Crystal & Symmetry & System & Theory & Result & experimental value \\
\hline
MnCoSb$_4$ & P2/m & - & PET-OMat-S (machine-learned potential) & shear modulus (Hill average) 52.10 GPa; Young's modulus (Hill average) 130.8 GPa; Poisson's ratio (Hill average) 0.255; longitudinal speed of sound in a polycrystal 4.439 km/s; transverse speed of sound in a polycrystal 2.546 km/s; elastic Debye temperature 306.7 K & - \\
AgSn$_3$ & Pm$\bar{3}$m & - & PET-MAD-S 1.6 (machine-learned potential) & shear modulus (Hill average) 8.23 GPa; Young's modulus (Hill average) 23.49 GPa; elastic constant C11 58.29 GPa; elastic constant C12 50.51 GPa; elastic constant C44 13.52 GPa; Poisson's ratio (Hill average) 0.426 & - \\
wurtzite zinc sulfide & - & - & PBEsol+D3 & shear modulus (Hill average) 35.11 GPa; Young's modulus (Hill average) 92.94 GPa; elastic constant C11 136.3 GPa; elastic constant C12 68.23 GPa; elastic constant C13 53.78 GPa & shear modulus = 33.3 GPa (single crystal), Young's modulus = 87.3 GPa (single crystal), C11 = 122 GPa (single crystal, ultrasonic), C12 = 66.3 GPa, C13 = 46 GPa (single crystal, ultrasonic) \\
Sc$_5$GaN$_6$ & C2/m & - & SevenNet-0+D3(BJ) (machine-learned potential) & shear modulus (Hill average) 116.8 GPa; Young's modulus (Hill average) 297.8 GPa & - \\
zinc-blende cadmium telluride & - & - & WC & shear modulus (Hill average) 14.36 GPa; Young's modulus (Hill average) 38.69 GPa; elastic constant C11 53.65 GPa; elastic constant C12 36.34 GPa; elastic constant C44 20.16 GPa & shear modulus = 14.2 GPa, Young's modulus = 36.5 GPa (polycrystal, 298 K, hot-pressed Irtran), C11 = 53.3 GPa (single crystal, 293 K, ultrasonic), C12 = 37.4 GPa (single crystal, 300 K), C44 = 19.94 GPa (zincblende, 298 K) \\
KMnH$_3$ & Pm$\bar{3}$m & on the lattice of RbMnH3 & DFT-PBEsol & shear modulus (Hill average) 29.72 GPa; Young's modulus (Hill average) 69.17 GPa; largest spin moment on one atom 4.068 μB; Poisson's ratio (Hill average) 0.164; longitudinal speed of sound in a polycrystal 5.384 km/s; transverse speed of sound in a polycrystal 3.414 km/s & - \\
BaHgF4 & R-3m & - & PET-MAD-S 1.6 (machine-learned potential) & shear modulus (Hill average) 9.42 GPa; Young's modulus (Hill average) 27.08 GPa; elastic constant C11 78.01 GPa; elastic constant C12 72.80 GPa; elastic constant C13 59.73 GPa; elastic constant C33 104.5 GPa & - \\
ScTaFe$_3$Pt$_3$ & P$\bar{4}$m2 & - & PET-OMat-S (machine-learned potential) & shear modulus (Hill average) 64.67 GPa; Young's modulus (Hill average) 164.1 GPa; elastic constant C11 176.9 GPa; elastic constant C12 116.8 GPa; elastic constant C13 80.66 GPa; elastic constant C33 163.3 GPa & - \\
ordered Si$_{0.5}$Ge$_{0.5}$ & P3m1 & - & DFT (LDA) & shear modulus (Hill average) 61.80 GPa; Young's modulus (Hill average) 149.5 GPa; elastic constant C11 176.1 GPa; elastic constant C12 45.83 GPa; elastic constant C13 35.50 GPa & - \\
ZrWGe$_4$ & P2 & - & PET-MAD-S 1.6 (machine-learned potential) & shear modulus (Hill average) 91.77 GPa; Young's modulus (Hill average) 222.7 GPa; Poisson's ratio (Hill average) 0.213; longitudinal speed of sound in a polycrystal 5.138 km/s; transverse speed of sound in a polycrystal 3.102 km/s; elastic Debye temperature 401.8 K & - \\
ordered PbSi$_{0.5}$Ge$_{1.5}$ & P3m1 & - & PET-OMat-S (machine-learned potential) & shear modulus (Hill average) 23.07 GPa; Young's modulus (Hill average) 58.72 GPa; elastic constant C11 74.23 GPa; elastic constant C12 32.14 GPa; elastic constant C13 21.54 GPa; elastic constant C33 88.59 GPa & - \\
PtRu$_2$Ni & P$\bar{6}$m2 & - & PET-OMat-S (machine-learned potential) & shear modulus (Hill average) 98.84 GPa; Young's modulus (Hill average) 263.5 GPa; elastic constant C11 418.6 GPa; elastic constant C12 198.9 GPa; elastic constant C13 180.2 GPa; elastic constant C33 410.9 GPa & - \\
rock-salt TiN & Fm-3m & - & PET-OMAD-S (machine-learned potential) & shear modulus (Hill average) 166.7 GPa; Young's modulus (Hill average) 418.3 GPa; elastic constant C11 597.1 GPa; elastic constant C12 127.7 GPa; elastic constant C44 132.2 GPa; Poisson's ratio (Hill average) 0.255 & shear modulus = 173 GPa (Brillouin scattering), Young's modulus = 340 GPa, C11 = 631 GPa (cubic), C12 = 165 GPa (cubic), C44 = 163 GPa (cubic), Poisson's ratio = 0.25 \\
SnGe2Si7 & R3m & - & PET-MAD-S 1.6 (machine-learned potential) & shear modulus (Hill average) 45.25 GPa; Young's modulus (Hill average) 113.4 GPa; elastic constant C11 141.9 GPa; elastic constant C12 46.50 GPa; elastic constant C13 38.14 GPa; elastic constant C33 159.3 GPa & - \\
Fe$_3$Co$_3$Pb$_2$C$_2$ & Pmmm & - & SevenNet-0 (machine-learned potential) & shear modulus (Hill average) 47.37 GPa; Young's modulus (Hill average) 127.8 GPa; Poisson's ratio (Hill average) 0.349; longitudinal speed of sound in a polycrystal 4.352 km/s; transverse speed of sound in a polycrystal 2.096 km/s; elastic Debye temperature 306.0 K & - \\
antiperovskite tetracobalt nitride & - & on the lattice of Mn4N & PET-OMat-S (machine-learned potential) & shear modulus (Hill average) 93.73 GPa; Young's modulus (Hill average) 242.2 GPa; elastic constant C11 355.2 GPa; elastic constant C12 113.4 GPa; elastic constant C44 79.00 GPa; Poisson's ratio (Hill average) 0.292 & - \\